According to PET-MAD-S 1.6 (machine-learned potential), Sr3YPd4 in Cm has a ΔHf of -0.67 eV/atom.

At the HSE06 hybrid DFT level, neutral tantalum on the arsenic site (8-fold site) in tantalum arsenide (TaAs2) in C2/m (calculated in a cell of 36 atoms) shows a computed energy gap between occupied and unoccupied states of 0.127 eV.

At the DD-r2SCANH level, a neutral native sodium interstitial in sodium titanium fluoride (Na2TiF6) in P-31m (calculated in a cell of 27 atoms) shows a computed widest band gap in the vicinity of the Fermi level of 7.679 eV, a computed energy gap between occupied and unoccupied states of 1.123 eV, a net spin magnetisation per cell of 1 μ_B and a largest on-site spin moment of 0.270 μ_B.

According to DFT (PBEsol), the (100) surface plane of Eu-Ga compound EuGa4 in I4/mmm (4.3 Å thick layer) has a mean distance to the closest neighbouring atom of 2.719 Å, a separation of the film's two opposite outermost atomic planes of 2.585 Å and a shortest interatomic distance of 2.599 Å.

At the PET-MAD-S 1.6+D3(BJ) (machine-learned potential) level, PbSnZn4Ge2As8 in C2 shows a compression modulus of 63 GPa.

At the HSE06 hybrid DFT level, molybdenum nickel silicide (MoNi2Si3) in R3m shows a density of states within about 0.2 eV of the Fermi energy of 0.343 states/eV per atom.

At the vdW-DF2 level, aluminum-site lead (site 3 of 3) in Ru-Ni-Al compound RuNi4Al5 in P4/mmm (1 of 20 replaced) shows a substitutional energy of 3.35 eV.

According to r2SCAN+SOC, the (11-20) surface of Sc2Pd3Sn2 in R3m (11.3 Å film) has a density of states within about 0.2 eV of the Fermi energy of 0.635 states/eV per atom.

According to r2SCAN+rVV10, neutral platinum on the cobalt site (next to 6 Co, 4 Cu and 2 Pt) in Co-Pt-Cu compound Co3PtCu4 in P2/m (calculated in a cell of 32 atoms) has a density of states within about 0.4 eV of the Fermi energy of 0.641 states/eV per atom, a spin polarisation near the Fermi level of -55.29 %, a net spin magnetisation per cell of 22.14 μ_B and a largest on-site spin moment of 2.030 μ_B.

At the WC level, AlB2-type TaB2 in P6/mmm shows a V/N of 9.1 Å³/atom. In the lab, TaB2 (P6/mmm) shows a volume of 8.98 Å³/atom (diffraction).

At the optPBE-vdW level, the (110) surface plane of Y-Cu-Ga compound Y2Cu2Ga in Cmmm (7.7 Å thick layer) shows a work function Φ of 3.21 eV.

According to r2SCAN+SOC, the (11-20) surface plane of barium strontium platinum germanide (BaSrPtGe) in R3m (11.0 Å thick layer) has a work function Φ of 2.73 eV.